Computed values

β-nickel monoaluminide, +1.5% (001) biaxial strain
functional: GGA-PBEsol
volume: 12 Å³/atom
measured: unstrained NiAl (Pm-3m): volume 11.96 Å³/atom (diffraction)

intermetallic TiNb$_3$Ru$_6$Al$_2$ [P$\bar{3}$m1]
functional: LAK
remark: doubtful: it includes the strain energy of another functional's geometry
formation energy: -0.7 eV/atom